DFT results

| Formula | Space group | System | measured | Functional | Volume per atom [Å3/atom] |
|---|---|---|---|---|---|
| In2CO | I-42d | - | - | r2SCAN meta-GGA | 16.4 |
| Ag<sub>2</sub>HgGeS<sub>2</sub>Te<sub>2</sub> | No. 5 | - | - | HSE06 hybrid DFT | 27.3 |
| rhombohedral lanthanum aluminate | No. 167 | - | volume = 10.85 Å³/atom (diffraction) | DFT (PBEsol) | 10.8 |
| TaNb<sub>2</sub> | No. 63 | - | - | SG4 | 17.6 |
| Rb<sub>2</sub>ZnO<sub>2</sub> | No. 139 | - | Rb2ZnO2 (P21/c): volume = 21.15 Å³/atom (diffraction) | OFR2 | 22.5 |
| CuSnSb | No. 156 | - | - | HSEsol | 22.5 |
| TaNb<sub>3</sub>P<sub>4</sub> | No. 8 | - | - | PET-OMAD-S (machine-learned potential) | 15.5 |
| Ti2VC2Si | P-6m2 | - | - | DFT (PBEsol) | 11.2 |
| In<sub>2</sub>GaAlP<sub>4</sub> | No. 156 | at 6 GPa | - | r2SCAN+rVV10 | 21.3 |
| BaPd | No. 166 | - | - | HSE06 hybrid DFT | 39.2 |
| neon | No. 223 | - | - | SevenNet-l3i5+D3(BJ) (machine-learned potential) | 21.0 |
| Ag<sub>2</sub>CdGeSeTe<sub>3</sub> | No. 8 | +2% uniaxial strain along [100] | - | SG4 | 29.8 |
| LaGa<sub>2</sub> | No. 227 | - | LaGa2 (P6/mmm): volume = 23.72 Å³/atom (293 K, diffraction) | DFT (PBEsol) | 20.9 |
| TaAg2Cu3 | P4mm | - | - | HSE06 hybrid DFT | 14.8 |
| RbSc<sub>2</sub>Cl<sub>7</sub> | No. 65 | +3% biaxial strain in the (001) plane | - | r2SCAN+D3(BJ) | 27.4 |
| Hg<sub>2</sub>Ge<sub>2</sub>P<sub>3</sub>Bi | No. 5 | - | - | HSE06 hybrid DFT | 25.0 |
| K<sub>2</sub>ThCu<sub>2</sub>S<sub>4</sub> | No. 12 | +1% biaxial strain in the (100) plane | - | PET-OMat-S (machine-learned potential) | 23.8 |
| magnesium cyanamide | No. 166 | -2% biaxial strain in the (0001) plane | - | DFT (PBEsol) | 10.5 |
| Ba3PbSbSe2Br | Immm | - | - | r2SCAN meta-GGA | 37.5 |
| Rh<sub>2</sub>CuAl<sub>3</sub> | No. 123 | - | - | HSE06 hybrid DFT | 13.1 |
| Sn<sub>2</sub>AuI<sub>7</sub> | No. 2 | - | - | DFT (PBEsol) | 36.7 |
| CaZn3SeTe3 | R3m | - | - | DFT-LDA | 28.9 |
| ZrW<sub>2</sub>MoSi<sub>8</sub> | No. 47 | - | - | PET-OMat-S (machine-learned potential) | 14.3 |
| WPd<sub>3</sub> | No. 139 | at 2.5 GPa | - | HSE06 hybrid DFT | 14.5 |